| crystal | symmetry | system | method | remark | result | observed |
|---|---|---|---|---|---|---|
| MgTiBr6 | R-3 | - | GW (G₀W₀@PBE) | - | computed E$_g$^dir 2.994 eV | - |
| tetragonal Ba$_2$CuO$_2$Cl$_2$ | I4/mmm | - | GAM | - | mean density of states in a window of roughly ±0.2 eV centred on E$_F$ 0.135 states/eV per atom | - |
| kesterite Cu2ZnGeS4 | I-4 | -2% uniaxial strain along [110] | HSE06 | - | photon energy at which the absorption coefficient reaches 10 μm⁻¹ 2.666 eV; reflectance R at λ = 589 nm 25.66 %; index of refraction at 589 nm 3.047; optical constant k at λ = 589 nm 0.122; index of refraction at 193 nm 2.529; optical constant k at λ = 193 nm 1.333 | unstrained Cu2ZnGeS4 (I-4): refractive index 2.65 (at 886 nm, variable-angle spectroscopic ellipsometry) |
| tetragonal TaPd | P4/nmm | - | PBEsol | - | mean density of states in a window of roughly ±0.2 eV centred on E$_F$ 0.561 states/eV per atom; Fermi velocity averaged over the Fermi surface 4.700 10⁵ m/s | - |
| rhombohedral Ba$_3$ZnSe$_4$ | R-3c | -0.8% axial strain in the [0001] direction | SevenNet-0+D3(BJ) (machine-learned potential) | - | average volume per atom 32.0 Å³/atom | - |
| trigonal SrRuCoO$_6$ | P-31m | - | LDA | doubtful: it includes the strain energy of another functional's geometry | ΔE vs. P312 order 65.13 meV per atom | - |
| monoclinic Ca$_4$FeNi$_2$C$_5$ | C2/m | biaxially strained by -1.5% in the (001) plane | PBEsol | not the ground state | magnetic moment 0.11 Bohr magnetons per atom | - |
| tetragonal Zr$_4$MoGa$_3$ | I4/mcm | pressure: 16 GPa | r²SCAN | - | mean density of states in a window of roughly ±0.4 eV centred on E$_F$ 0.795 states/eV per atom | - |